Computed values

BaHfSb2 [R-3m, #166] | PBEsol | cell volume per atom 31 Å³ per atom
CuAlBr4 [I-4] | PET-OMat-S (machine-learned potential) | cell volume per atom 32 Å³ per atom [experiment: CuAlBr4 (P-42c): volume = 29.04 Å³/atom (293 K, diffraction)]